We ran TM on ordered Ge0.75Sn0.25 (space group P3m1) (remark: doubtful: the cell isn't fully relaxed) and found that its electronic density of states near the Fermi level (within about 0.2 eV) is 0.076 states/eV per atom. We ran GGA-PBEsol on RbBaSrO6Cl (space group R3m) and found that its minimum optical phonon frequency ω_min at the Γ point (imaginary modes negative) is 111.8 cm⁻¹. We ran HSE on Ag2HgSiS2Se2 (space group Fmm2) and found that its formation enthalpy is -0.4 eV per atom. When zinc silicon nitride (space group R-3m) is calculated with LDA, the harmonic average of the effective mass of holes over crystal directions is 0.668 m0. We ran GGA-PBEsol on KLiPdCl6 (potassium lithium palladium chloride) (space group P312) ((11-20) biaxial strain, ε∥ = -2.4%, ε⊥ = 0) (remark: without LO-TO splitting) and found that its highest-frequency Γ mode without LO–TO splitting is 357 cm⁻¹. When La3Bi6SbAs2 (space group C2/m) ((010) biaxial strain, ε = -0.5%) is calculated with r²SCAN+SOC, the electronic density of states near the Fermi level (within about 0.4 eV) is 0.581 states/eV per atom. When Cs3La2ScS6 (space group Cm) is calculated with r²SCAN, the ε(0) is 14. We ran r²SCAN+D3(BJ) on CaOCl (space group C2/m) and found that its V/N is 19 Å3/atom. When the Zr-Ni-Cu compound ZrNi4Cu (space group F-43m) is calculated with r²SCAN, the V/N is 12 Å3/atom. When the W-Zn-Cd-Al compound W3Zn2CdAl6 (space group Fmmm) is calculated with PET-OMAD-S (machine-learned potential), the formation enthalpy is 0.0 eV per atom. We ran r²SCAN+D3(BJ) on MgSnBr6 (magnesium tin bromide) (space group R-3) ((0001) biaxial strain, ε = -3%) and found that its ΔE vs. the undeformed cell is 8.927 meV/atom and its avg. in-plane stress (+ = tension) is -1.855 GPa. We ran r²SCAN on MoSi2-type Zr2Pd (space group I4/mmm) and found that its formation enthalpy is -0.5 eV per atom. When HfZr2C3 (hafnium zirconium carbide) (space group P3m1) ((0001) biaxial strain, ε = -1.6%) is calculated with GGA-PBEsol, the minimum optical phonon frequency ω_min at the Γ point (imaginary modes negative) is 58.91 cm⁻¹. We ran PBEsol+D3 on seleninyl fluoride (space group P21/m) (4 GPa) and found that its V/N is 13 Å3/atom. Measurements on SeOF2 (Pca21) at ambient pressure find a volume of 16.44 Å³/atom (diffraction). We ran GGA-PBEsol on the Mg-Ru-In compound Mg2RuIn (space group Imm2) and found that its electronic density of states near the Fermi level (within about 0.2 eV) is 0.337 states/eV per atom, its average Fermi velocity is 4.141 10⁵ m/s, its Hill shear modulus is 45.64 GPa, its polycrystalline Young's modulus (Hill) is 116.7 GPa, its direction-averaged ωp is 3.252 eV and its ⟨ρλ⟩ (orientational average) is 23.78 10⁻¹⁶ Ω m². We ran r²SCAN on the Ta-Al-Co compound TaAlCo4 (space group F-43m) (in the unit cell of TaNiCo4) and found that its average distance from each atom to its closest neighbor is 2.447 Å and its ⟨dNN⟩ (Al site, 16-fold coordination) is 2.759 Å.